DFT results

Task: estimate the r2SCAN+rVV10 result for Fe(110) on top of baddeleyite-type HfO₂(1̄11) (remark: this method failed a lab check: a work of adhesion's change between two substrates).
Answer: ideal work of separation 1.69 J m⁻², effective work of adhesion min(W_sep, 2γ_metal) 1.69 J m⁻² and Young–Dupré contact angle 114 degrees

Task: estimate the r2SCAN+rVV10 result for Im-3m W(100) on I41/amd ZrSiO4(110), fit 2 (remark: this method failed a lab check: work of separation).
Answer: ideal work of separation 1.73 J m⁻²

Q: What does HSE06 + spin-orbit coupling give for In0.5Al0.5As/In0.5Ga0.5As0.5Sb0.5 on InP(001)?
A: The ΔEc (second layer relative to the first layer) is -0.190 eV, the ΔEv (first layer relative to the second layer) is -0.831 eV, the theoretical band gap Eg of the first layer is 1.43 eV and the theoretical band gap Eg of the second layer is 0.409 eV.

Q: What does r2SCAN+rVV10 give for HoTl(111) (Pm3̄m) on AlGaN₂(010) (Pmc2₁) [wurtzite (10-10)] (remark: this method failed a lab check: work of separation)?
A: The ideal work of separation is 2.18 J m⁻².

Task: estimate the r2SCAN+rVV10 with HSE06 band edges result for a film of Co₃O₄(100) (Fd3̄m) on CoAl₂O₄(100) (Fd3̄m).
Answer: ΔEv (film relative to the substrate) 0.159 eV and ΔEc (film relative to the substrate) -1.73 eV

Task: estimate the r2SCAN+rVV10 result for Al2CO [Pna21].
Answer: cell volume per atom 11.1 A^3/atom

Q: What does a dielectric-dependent hybrid + spin-orbit coupling give for a NaTa₀.₅Sb₀.₅O₃/PbTiO₃ heterostructure grown on LaGaO₃(001)?
A: The ΔEv (first layer relative to the second layer) is -1.81 eV, the theoretical band gap Eg of the first layer is 5.36 eV and the theoretical band gap Eg of the second layer is 2.38 eV.

Task: estimate the r2SCAN+rVV10 with HSE06 band edges result for a film of KMgF₃(110) (Pm3̄m) on BaSe(100) (Fm3̄m).
Answer: ΔEv (film relative to the substrate) -5.56 eV and ΔEc (film relative to the substrate) 1.57 eV

Q: What does HSE06 + spin-orbit coupling give for a CdZnO (Cd content 25%)/MgZnO (Mg content 37.5%) heterostructure grown on ZnO(0001)?
A: The ΔEc (second layer relative to the first layer) is 1.08 eV, the theoretical band gap Eg of the first layer is 1.86 eV and the theoretical band gap Eg of the second layer is 3.34 eV.

Task: estimate the r2SCAN result for Ti₁₉Si₈ [No. 65].
Answer: theoretical energy gap 0.00 eV

Q: What does r2SCAN give for inverse spinel Zn₂SnO₄ [No. 91]?
A: The bulk modulus B is 165 GPa.
As measured, Zn2SnO4 (inverse cubic spinel, Fd-3m) has a bulk modulus of 150 GPa (300 K, high-pressure synchrotron powder XRD).

Task: estimate the r2SCAN+rVV10 with HSE06 band edges result for F-43m ZnS(100) on P42/nmc HfO2(001), fit 2.
Answer: ΔEv (film relative to the substrate) 3.14 eV and ΔEc (film relative to the substrate) 0.236 eV